At the TM level, In4PAsSb2 in Amm2 shows a formation energy per atom of -0.1 eV atom⁻¹.

According to DFT-PBEsol, intermetallic TaFePtPd in I-4m2 (+1% equibiaxial strain in (001)) has a volume per atom of 14 Å3/atom.

At the DFT-PBEsol level, In2S3 in R-3c (-2% biaxial strain in the (11-20) plane) (remark: without LO-TO splitting) shows a top zone-centre optical mode of 348 cm⁻¹. Measurements on unstrained In2S3 (beta, I41/amd) find a highest zone-centre phonon of 368 cm⁻¹ (300 K, Raman).

According to PET-OMat-S (machine-learned potential), intermetallic Pd9Ag2Au in P-3m1 has a speed of sound (shear waves, polycrystal) of 1.931 km s⁻¹ and an elastic Debye temperature θD of 257.8 K.

At the DFT (LDA) level, intermetallic HfAuIn in Cmcm (remark: doubtful: it includes the strain energy of another functional's geometry) shows an energy relative to the F-43m phase of 120.6 meV atom⁻¹.

At the MN12-L level, KBeSb (potassium beryllium antimonide) in P-6m2 shows a mh* (harmonic average over directions) of 0.320 m_0.

According to DFT-r2SCAN, Ga2GeS in I-42d has a mh* (harmonic average over directions) of 0.262 m_0.

At the TPSS level, CuGaAl in P4/nmm shows a formation energy per atom of -0.1 eV atom⁻¹.

At the SevenNet-0 (machine-learned potential) level, Ba3LaO4 (barium lanthanum oxide) in C2/m (under biaxial strain of -4.5% in the (001) plane, other dimensions fixed) (remark: without LO-TO splitting) shows a top zone-centre optical mode of 354 cm⁻¹.

At the DFT (LDA) level, CsF2 in I4/mmm shows an electronic DOS in a window of about ±0.2 eV centered on the Fermi energy of 0.582 states/eV per atom and an average Fermi velocity of 4.011 10⁵ m/s.

At the DFT-HSE06 level, Ba4SiGeS4Se4 in Pm (+1.5% uniaxial strain along [010]) shows a calculated minimum vertical band gap of 3.176 eV.

At the DFT-r2SCAN level, Ga6PAs4Sb in Pmm2 shows a volume per atom of 23 Å3/atom.